First-principles data

| compound | space group | observed | functional | remark | volume [Å³ per atom] |
|---|---|---|---|---|---|
| hexagonal Al3 Pd2 Sm1 | P6/mmm | volume 17.76 Å³/atom (diffraction) | DFT (PBE) | - | 18.1 |
| orthorhombic Cu1 Rb1 Se3 Zr1 | Cmcm | - | DFT (r2SCAN) | - | 25.6 |
| monoclinic B6 Ba2 H4 O13 | P2_1 | volume 9.86 Å³/atom (296 K, diffraction) | revPBE+D3 | - | 10.0 |
| cuprostibite (dicopper antimonide) | - | volume 16.28 Å³/atom (diffraction) | PET-OMATPES (a learned potential that was trained on r2SCAN), at its own relaxed structure and not DFT's | - | 16.1 |
| orthorhombic Cs1 Gd1 Te3 Zn1 | Cmcm | volume 35.98 Å³/atom (153 K, diffraction) | PBE+D3 | - | 35.4 |
| SrZrO3 | Pnma | volume 13.79 Å³/atom (diffraction) | RPBE | - | 14.5 |
| orthorhombic Ba1 In2 La2 S7 | Pbam | - | DFT (r2SCAN) | - | 24.9 |
| InCl3 | C2/m | - | BLYP | it relaxed far from the starting structure | 53.2 |
| B1 sodium chloride | - | volume 22.42 Å³/atom (295 K, diffraction) | SCAN | - | 21.5 |
| cubic Ho1 Rh1 | Pm-3m | volume 19.26 Å³/atom (diffraction) | HSE06+D3 | - | 18.4 |
| C15 LuFe2 | - | - | revPBE+D3 | - | 14.6 |
| chalcopyrite silver aluminum sulfide | - | volume 20.80 Å³/atom (diffraction) | PBE0 | - | 21.4 |
| C15 ZrV2 | Fd-3m | volume 17.23 Å³/atom (diffraction) | revPBE+D3 | - | 15.5 |
| orthorhombic Ba2 Gd1 In1 Te5 | Cmc2_1 | volume 35.32 Å³/atom (153 K, diffraction) | vdW-DF-cx | - | 35.3 |
| A-type Pr2O3 | P-3m1 | Pr2O3 (P321): volume 15.40 Å³/atom (diffraction) | rev-vdW-DF2 | - | 15.9 |
| monoclinic molybdenum sesquisulfide | P2_1/m | volume 16.48 Å³/atom (diffraction) | r2SCAN+D4 | - | 16.5 |